DFT results

HSE06@PBE run on SnGeO₄ (space group #88) finished: calculated smallest valence-to-conduction band gap at the same k-point = 3.047 eV
DFT-PBEsol run on Al₂Mo₃Ta₃C₄ (space group #156), point defect Si_Al (site 1 of 2), doped with 25% silicon finished: a-axis length = 3.065 angstrom, c = 18.49 angstrom, mean distance between the dopant and its 12 nearest neighbours = 2.843 angstrom, change in cell volume per atom = -0.819 %
EAM (force field) run on hexagonal close-packed elemental magnesium, point defect V_Mg⁰, 36-atom supercell, elemental reference states finished: E_f = 0.93 eV; vs experiment: Mg (P63/mmc): vacancy formation energy 0.9 eV
SevenNet-l3i5 (machine-learned potential) run on GaAlIn₄PAs₅ (space group #8) finished: bulk modulus B0 = 55 GPa
PET-OMat-S (machine-learned potential) run on GeSi₃O₈ (space group #10), point defect Bi_Si (site 2 of 2), 1-in-12 replacement finished: substitution energy = 8.28 eV
DFT-PBEsol run on ZnAu₅Pt₆ (space group #187) finished: electronic density of states near the Fermi level (within about 0.4 eV) = 0.527 states/eV per atom
DFT-PBE run on Zn₃Mg₃SSe₅ (space group #8), (010) facet, 18.5 Å thick finished: mean nearest-neighbour (NN) spacing = 2.460 angstrom, slab thickness between the outermost nuclei = 16.98 angstrom, minimum interatomic distance = 2.340 angstrom
DFT-r2SCAN run on Mo3Ag2 (space group C2/m), (100) surface, 13.6 Å film finished: electronic density of states near the Fermi level (within about 0.2 eV) = 0.645 states/eV per atom
PET-OMat-S (machine-learned potential) run on ZrTiSi2 (space group Pmn21), (100) surface, 3.7 Å film finished: surface energy = 1.85 J/m^2
DFT-PBE run on KYS2 (space group R-3m), As substituting for S, 25% As finished: calculated widest gap in the density of states around EF = 0.485 eV, calculated electronic gap between occupied and empty levels = 0.000 eV; vs experiment: KYS2 (R-3m): band gap 4.01 eV (doped, band edge in photoluminescence excitation)
HSEsol run on aluminium nitride (AlN), (101̄0) facet, 5.4 Å thick finished: CBM depth below vacuum = 2.88 eV; vs experiment: AlN (wurtzite, P63mc): electron affinity 1.9 eV (298 K)
DFT-r2SCAN run on MoCo2B4, (001) film, about 12 Å thick finished: electronic density of states near the Fermi level (within about 0.2 eV) = 0.344 states/eV per atom
PBE+D3(BJ) run on GaIn₃Se₃S (space group #6), freestanding sheet, 3-layer slab (remark: doubtful) finished: valence band maximum below the vacuum level = 5.22 eV
DFT-PBEsol run on CSi₂ (space group #74) finished: a-axis length = 2.581 angstrom, unit-cell parameter b = 11.66 angstrom, c = 4.836 angstrom, crystal density = 3.111 g/cm^3, mean nearest-neighbour (NN) spacing = 1.818 angstrom, minimum interatomic distance = 1.543 angstrom
PET-OMat-S (machine-learned potential) run on AuNi₂Ir (space group #47) (remark: without LO-TO splitting) finished: highest Γ-point phonon frequency = 228 cm⁻¹
DFT-PBE run on PbSnSeTe (space group R3m), (11-20) surface, 6.6 Å film finished: valence band maximum below the vacuum level = 4.39 eV
DFT-r2SCAN run on Al₄Ba (space group #139), (100) facet, 13.6 Å thick finished: work function = 3.44 eV
DFT-r2SCAN run on InGaTe2 (space group R-3m), (11-20) surface, 6.4 Å film (remark: doubtful: it includes the strain energy of another functional's geometry) finished: surface energy = 0.31 J/m^2
DFT-PBE run on rutile hafnium dioxide, (001) facet, 8.0 Å thick finished: CBM depth below vacuum = 2.00 eV; vs experiment: HfO2 (phase not stated): electron affinity 2.7 eV
HSEsol run on Si₃Se₂O₄ (space group #5), point defect Ge_Si (4-fold site), 1-in-9 replacement finished: calculated widest gap in the density of states around EF = 2.703 eV, calculated electronic gap between occupied and empty levels = 2.703 eV
SevenNet-0+D3(BJ) (machine-learned potential) run on Mg₄Hg₂Se₃Te₃ (space group #156), point defect Te_Se⁰ (site 1 of 3), 48-atom supercell, elemental reference states finished: E_f = 0.43 eV
DFT-r2SCAN run on InN (space group F-43m), (110) surface, 8.8 Å film finished: valence band maximum below the vacuum level = 5.32 eV
DFT-PBEsol run on MgGeN2 (space group R-3m), (11-20) surface, 8.9 Å film finished: CBM depth below vacuum = 3.79 eV
DFT (LDA) run on Pb₂Ag₅O₆ (space group #162), point defect Sb_Pb, 1-in-4 replacement (remark: doubtful: it includes the strain energy of another functional's geometry) finished: substitution energy = -0.66 eV
DFT-r2SCAN run on cubic boron monoarsenide (space group #216), (110) facet, 20.4 Å thick finished: calculated electronic band gap = 0.53 eV; vs experiment: BAs (cubic, F-43m): band gap 2.1 eV (single crystal, (110) face, approximate, interior of cleaved surface, p-type, possible tip-induced band bending, scanning tunnelling spectroscopy)
DFT-PBEsol run on chromium(III) tantalate (CrTaO₄) (space group #109) finished: E_f = -2.54 eV/atom
DFT-PBEsol run on Ta2NbGe6 (space group C222), Si substituting for Ge (next to 5 Ge, 3 Nb and 2 Ta), 16.7% Si finished: electronic density of states near the Fermi level (within about 0.4 eV) = 0.331 states/eV per atom
rigid-ion Morse (force field) run on ilmenite-type magnesium metastannate, (0001) facet, 18.6 Å thick finished: surface energy = 0.98 J/m^2
DFT-PBE run on Hf₂AgN₃ (space group #166) (remark: doubtful: it includes the strain energy of another functional's geometry) finished: E_f = -1.30 eV/atom
PBE+D3(BJ) run on WSSe (space group R3m), sheet, 2 layers finished: average electron effective mass = 0.64 m0
DFT (LDA) run on GeBiSbSe4, sheet (remark: doubtful) finished: work function = 5.60 eV
PBE+D3(BJ) run on Bi₃SbS₆, freestanding sheet (remark: doubtful) finished: valence band maximum below the vacuum level = 5.47 eV